Calculated properties

Compound, Space group, System, Method, Remark, Result, observed
intermetallic LaFe3Sn2, #191, "(0001) biaxial strain, ε = +1.6%", PBE, -, volume 20 Å³ per atom, -
zinc mercury sulfide (Zn5HgS6), #156, -, PBEsol, -, hole mass (harmonic mean over directions) 0.518 m_e, -
indium gallium aluminum nitride (In2GaAlN4), #156, -, MACE-MPA-0 (machine-learned potential), -, volume 14 Å³ per atom, -
LiCaCrF6, P-31c, spins alternating (0001) planes, r2SCAN, -, magnetic moment 0.0 μB per atom, -
GaAl2BN4, #25, -, mBJ, -, calculated band gap 3.9 eV, -
strontium lutetium gallium oxide (SrLuGaO4), #107, -, r2SCAN, -, hole mass (harmonic mean over directions) 1.512 m_e, -
intermetallic MnCoNi6, #123, -, LDA, -, magnetic moment 1.1 μB per atom, -
yttrium scandium aluminum nitride (YSc2AlN4), #119, -, PBEsol, -, electron effective mass 0.20 electron masses, -
mercury manganese hafnium fluoride (HgMnHfF7), #63, -, PBE+U, -, lattice constant a 6.773 Å; lattice constant b 10.91 Å; lattice constant c 8.238 Å, -
tungsten disulfide, #194, "(0001) biaxial strain, ε = -2.4%", HSE06@PBE, -, calculated band gap 1.4 eV, "unstrained WS2 (2H, P63/mmc): band gap 1.35 eV"
zirconium titanium niobium nitride (Zr2Ti4NbN7), #166, -, LDA, doubtful: it includes the strain energy of another functional's geometry, formation energy -2.2 eV per atom, -
CoPtSi2Ge2, #166, -, revTPSS, doubtful: it includes the strain energy of another functional's geometry, formation energy -0.4 eV per atom, -
Chevrel-phase Mo6PbS8, -, "(0001) biaxial strain, ε = -1.5%", PBEsol, doubtful, density of states within about 0.4 eV of the Fermi level 0.452 states/eV per atom, -
ScVMnCo, P4mm, -, r2SCAN, -, calculated band gap 0.0 eV, -
Zn3Bi2S2Cl8, #12, "(001) biaxial strain, ε = -1.5%", PBE+D3(BJ), -, lattice constant a 12.20 Å; lattice constant b 7.106 Å; lattice constant c 9.029 Å; density 4.578 g/cm³; mean distance to the nearest neighbour 2.541 Å; shortest distance from Bi to its first shell of neighbours 2.667 Å, -
Ti3Ir3GeSi2, #189, -, PET-OMat-S (machine-learned potential), -, shear modulus (Hill average) 80.96 GPa; Young's modulus (Hill average) 214.0 GPa; elastic constant C11 328.6 GPa; elastic constant C12 152.4 GPa; elastic constant C13 149.0 GPa; elastic constant C33 253.7 GPa, -